crystal, symmetry, method, result, experimental value
orthorhombic WSbAsO6, Amm2, HSE06 hybrid DFT, calculated direct gap E_g^dir 3.58 eV; crystal density 6.24 g/cm3; energy relative to competing phases 35 meV per atom, -
HfSi2O6, P42/mnm, r2SCAN meta-GGA, calculated direct gap E_g^dir 3.93 eV, -
Ba6HfO8, Fm-3m, PBE0, calculated direct gap E_g^dir 4.57 eV; crystal density 6.05 g/cm3; energy relative to competing phases 52 meV per atom, -
orthorhombic FeSeO4, Cmcm, r²SCAN+U, calculated direct gap E_g^dir 2.11 eV, -
Ca2CuFeO3Se, P4/nmm, HSE06 hybrid DFT, calculated direct gap E_g^dir 2.19 eV; calculated electronic band gap E_g with SOC included 2.13 eV, -
monoclinic Sr3Ir2O7, P2/c, HSE06 hybrid DFT, calculated direct gap E_g^dir 1.34 eV, "Sr3Ir2O7 (I4/mmm): smallest direct gap = 0.3 eV (single crystal, 10 K, optical conductivity from ab-plane reflectivity)"
Cd4In2O7, P63/mmc, HSE06 hybrid DFT, calculated direct gap E_g^dir 1.37 eV, -
trigonal W2SeS3, P3m1, HSE06 hybrid DFT, calculated direct gap E_g^dir 1.89 eV, -
monoclinic Cu2ZnSiTe2S2, C2, HSE06 hybrid DFT, calculated direct gap E_g^dir 1.80 eV; calculated electronic band gap E_g with SOC included 1.70 eV; crystal density 5.04 g/cm3; energy relative to competing phases 44 meV per atom, -
orthorhombic AgInTeSe, I212121, HSE06 hybrid DFT, calculated direct gap E_g^dir 0.95 eV, -
RaS, Fm-3m, HSE06 hybrid DFT, calculated direct gap E_g^dir 3.31 eV, -
InAsSe, Pnma, HSE06 hybrid DFT, calculated direct gap E_g^dir 1.27 eV; calculated electronic band gap E_g with SOC included 1.24 eV, -
orthorhombic InAlO2, Ima2, r²SCAN+rVV10, calculated direct gap E_g^dir 1.68 eV, -
Mn2Ti3O8, C2/m, r²SCAN+U, calculated direct gap E_g^dir 2.08 eV, -
normal spinel MgIn2S4, -, HSEsol, calculated direct gap E_g^dir 2.68 eV; crystal density 4.14 g/cm3; energy relative to competing phases -3 meV per atom, "density = 4.132 g/cm³ (spinel, X-ray density)"
α-BiB3O6, C2, HSE06 hybrid DFT, calculated direct gap E_g^dir 5.80 eV; crystal density 4.72 g/cm3; energy relative to competing phases -3 meV per atom, "density = 5.033 g/cm³ (α, single crystal)"
orthorhombic BaMgTe2O7, Ama2, HSE06 hybrid DFT, calculated direct gap E_g^dir 3.95 eV; crystal density 5.62 g/cm3; energy relative to competing phases -1 meV per atom, -
orthorhombic CuMgO2, Cmme, r2SCAN meta-GGA, calculated direct gap E_g^dir 0.66 eV, -
orthorhombic Cs2InBr5, Pnma, HSE06 hybrid DFT, calculated direct gap E_g^dir 3.08 eV; calculated electronic band gap E_g with SOC included 3.00 eV, -
monoclinic AuAsO4, C2/c, HSE06 hybrid DFT, calculated direct gap E_g^dir 3.79 eV, -
tetragonal HgBeTe2, I-42d, HSE06 hybrid DFT, calculated direct gap E_g^dir 1.91 eV, -
rucklidgeite (PbBi2Te4), -, HSE06 hybrid DFT, calculated direct gap E_g^dir 0.81 eV, -
tetragonal HgBeSe2, I-42d, HSE06 hybrid DFT, calculated direct gap E_g^dir 1.89 eV; calculated electronic band gap E_g with SOC included 1.78 eV; crystal density 6.85 g/cm3; energy relative to competing phases 34 meV per atom, -
Ta2Pt3Se8, Pbam, HSE06 hybrid DFT, calculated direct gap E_g^dir 1.31 eV, -
trigonal BaCu2SnSe4, P3121, r2SCAN meta-GGA, calculated direct gap E_g^dir 0.41 eV, BaCu2SnSe4 (Ama2): band gap = 1.8 eV
trigonal LuAgTe2, P3m1, HSE06 hybrid DFT, calculated direct gap E_g^dir 2.46 eV, -
orthorhombic CuAlSnS4, Imma, HSE06 hybrid DFT, calculated direct gap E_g^dir 1.53 eV, -
rhombohedral Sr3Y4O9, R32, HSE06 hybrid DFT, calculated direct gap E_g^dir 4.95 eV, -
SrCrO4, I41/a, HSE06 hybrid DFT, calculated direct gap E_g^dir 3.93 eV, -
tetragonal Ag2ZnSnTe4, I-4, HSE06 hybrid DFT, calculated direct gap E_g^dir 0.90 eV; calculated electronic band gap E_g with SOC included 0.67 eV; crystal density 5.83 g/cm3; energy relative to competing phases -13 meV per atom, -
NaAgO, I4/mmm, HSE06 hybrid DFT, calculated direct gap E_g^dir 2.60 eV; crystal density 4.66 g/cm3; energy relative to competing phases -61 meV per atom, -
Ruddlesden–Popper Sr3Ti2O7, I4/mmm, r²SCANh, calculated direct gap E_g^dir 3.49 eV; calculated electronic band gap E_g with SOC included 3.21 eV; crystal density 5.08 g/cm3; energy relative to competing phases -2 meV per atom, band gap = 3.2 eV (layered perovskite)